RuNi2AgAl4 (P4/mmm) was studied in r2SCAN, where its lattice parameter a equals 4.194 Å, its c-axis length equals 5.986 Å, its mass per unit volume equals 6.848 g cm⁻³ and its average distance from each atom to its closest neighbor equals 2.556 Å.
Within r2SCAN, NbW (No. 74) is found to have a lattice parameter a of 4.552 Å, a b of 4.562 Å, a c-axis length of 6.449 Å, a mass per unit volume of 13.72 g cm⁻³, an average distance from each atom to its closest neighbor of 2.789 Å and an average bond length from W to its 8 closest atoms of 2.791 Å.
Within r2SCAN, iron telluride (No. 194) is found to have a lattice parameter a of 4.259 Å, a c-axis length of 5.096 Å, a mass per unit volume of 7.609 g cm⁻³, an average distance from each atom to its closest neighbor of 2.659 Å and an average bond length from Fe to its 8 closest atoms of 2.714 Å. In the lab, it shows a = 3.81, c = 5.68 Å (NiAs type). In the lab, FeTe (P4/nmm) shows a density of 6.8 g/cm³.
Within r2SCAN, ordered Ga0.75Al0.25P0.25As0.75 (No. 25) (biaxially strained by +0.5% in the (001) plane) is found to have a lattice parameter a of 3.993 Å, a b of 7.989 Å, a c-axis length of 5.585 Å, a mass per unit volume of 4.584 g cm⁻³, an average distance from each atom to its closest neighbor of 2.417 Å and a smallest first-neighbour distance of aluminum of 2.395 Å.
ordered Cs0.5K0.5MgSb (No. 99) was studied in HSE06, where its lattice parameter a equals 4.871 Å, its c-axis length equals 8.873 Å, its mass per unit volume equals 3.662 g cm⁻³, its average distance from each atom to its closest neighbor equals 3.190 Å and its average bond length from Sb to its 4 closest atoms equals 2.930 Å.
C49 hafnium disilicide (pressurized to 16 GPa) was studied in r2SCAN, where its lattice parameter a equals 3.561 Å, its b equals 13.87 Å, its c-axis length equals 3.560 Å, its mass per unit volume equals 8.868 g cm⁻³, its average distance from each atom to its closest neighbor equals 2.493 Å and its smallest first-neighbour distance of hafnium equals 2.604 Å. Measurements on HfSi2 (Cmcm) find a = 3.677, b = 14.55, c = 3.649 Å (X-ray diffraction, on the paper's own axes). Measurements on HfSi2 (Cmcm) at ambient pressure find a density of 7.98 g/cm³ (theoretical density).
B1 zirconium nitride (biaxially strained by -3% in the (111) plane) was studied in r2SCAN, where its lattice parameter a equals 4.536 Å, its mass per unit volume equals 7.505 g cm⁻³, its average distance from each atom to its closest neighbor equals 2.268 Å, its smallest first-neighbour distance of nitrogen equals 2.268 Å, its maximum distance from N to its first-shell neighbors equals 2.268 Å and its relative change in the (111) interplanar spacing equals 2.615 %. Experimentally, unstrained ZrN (cubic, Fm-3m) has a density of 7.09 g/cm³ (298 K). Experimentally, unstrained ZrN (rock salt, Fm-3m) has a = 4.61 Å.
Mg3In2O6 (No. 160) was studied in r2SCAN, where its lattice parameter a equals 3.428 Å, its c-axis length equals 41.32 Å, its mass per unit volume equals 4.722 g cm⁻³ and its average distance from each atom to its closest neighbor equals 2.001 Å.